- orthorhombic Hf2SiGeO8 (space group Cmmm), 2 + 2 superlattice: PBEsol hole effective mass m_h* harmonically averaged over directions 1.939 m₀
- trigonal MoWN2 (space group P-3m1), 3 + 3 superlattice: PBE density 12.61 g/cm³, average nearest-neighbor distance ⟨d_NN⟩ 2.175 Å, lattice parameter along the a axis 2.856 Å, unit-cell parameter c 17.22 Å, mean Mo–neighbor distance (6 nearest neighbors) 2.185 Å, mean W–neighbor distance (6 nearest neighbors) 2.186 Å
- monoclinic Pd4SnPbGe2 (space group P21), 2 + 2 superlattice: r2SCAN mean Sn–neighbor distance (8 nearest neighbors) 2.884 Å, mean Pb–neighbor distance (8 nearest neighbors) 2.942 Å
- hexagonal KSnSb (space group P63mc): LDA Hill shear modulus 14.78 GPa, Hill-averaged Young's modulus 37.23 GPa, C11 49.39 GPa, C12 16.81 GPa, C13 17.42 GPa, C33 33.41 GPa
- orthorhombic CrNiAs (space group Pmm2): MS2 D(E) averaged from about 0.4 eV below to about 0.4 eV above E_F 0.621 states/eV per atom, spin polarization ratio near the Fermi energy -15.51 %, max. atomic spin moment m_s 2.986 μ_B [lab value: CrNiAs (P-62m): ordered moment = 1.25 μB (powder, for Cr, neutron diffraction)]
- orthorhombic SrO2 (space group Cmcm): HSE06 calculated energy band gap 4.4 eV
- hexagonal Cs2V2I3Br3 (space group P-6m2), 1 + 1 superlattice: PBEsol0 max. atomic spin moment m_s 2.671 μ_B
- PtS2, sheet, two layers, turned 180°, S over S: r2SCAN+D3(BJ)+SOC binding energy per unit area between the two layers 0.219 J/m2
- tetragonal TiCo2Al (space group P4/mmm): rSCAN magnetic moment 0.3 μB per atom [lab value: TiCo2Al (L2_1, Fm-3m): saturation moment per atom = 0.175 μB]
- monoclinic Sn2Ge2SSeTe2 (space group Pm), 2 + 2 superlattice: LDA compression modulus 39 GPa
- monoclinic Co2Cu2AlGaAs2 (space group Pm), 1 + 1 superlattice: r2SCAN D(E) averaged from about 0.4 eV below to about 0.4 eV above E_F 0.410 states/eV per atom
- hexagonal LaCeCu2Sn2 (space group P-6m2), 2 + 2 superlattice: SevenNet-0 (machine-learned potential) compression modulus 61 GPa
- tetragonal BaSrTi2O6 (space group P4/mmm), 1 + 1 superlattice: HSE06 calculated energy band gap 3.2 eV [lab value: BaSrTi2O6 (alloy, Pm-3m): band gap = 3.46 eV (film, optical absorption edge)]
- trigonal AlGaN2 (space group P3m1), 1 + 1 superlattice: LDA hole effective mass m_h* harmonically averaged over directions 0.666 m₀
- triclinic Hf3ZrSiCN2 (space group P1), 2 + 2 superlattice: PBE D(E) averaged from about 0.4 eV below to about 0.4 eV above E_F 0.304 states/eV per atom
- orthorhombic TiMo2RuN2 (space group Imm2): PBEsol calculated energy band gap 0.0 eV
- hexagonal Mn2SbAs (space group P-6m2), 3 + 3 superlattice: MACE-MPA-0 (machine-learned potential) heat of formation -0.2 eV/atom
- HfVAl2Sb2 (space group F222): MACE-MPA-0 (machine-learned potential) volume 19 Å³/atom
- orthorhombic Y2Al2SiGe (space group Amm2), 1 + 1 superlattice: PET-OMAD-S (machine-learned potential) heat of formation -0.7 eV/atom
- CdZnSSe (space group P3m1): MACE-MPA-0 (machine-learned potential) volume 25 Å³/atom
- Be2YNbGe2 (space group P-3m1): PBE density 6.102 g/cm³, average nearest-neighbor distance ⟨d_NN⟩ 2.410 Å, lattice parameter along the a axis 3.795 Å, unit-cell parameter c 7.529 Å, mean Ge–neighbor distance (3 nearest neighbors) 2.201 Å
- BiInSeTe2, sheet, two layers, parallel, Te over Se: LDA (remark: doubtful) EA 5.3 eV
- InS, two-dimensional (2D) nanosheet, two layers, parallel, S over In: LDA EA 5.1 eV
- orthorhombic PbTiN2 (space group Ima2): r2SCAN hole effective mass m_h* harmonically averaged over directions 0.639 m₀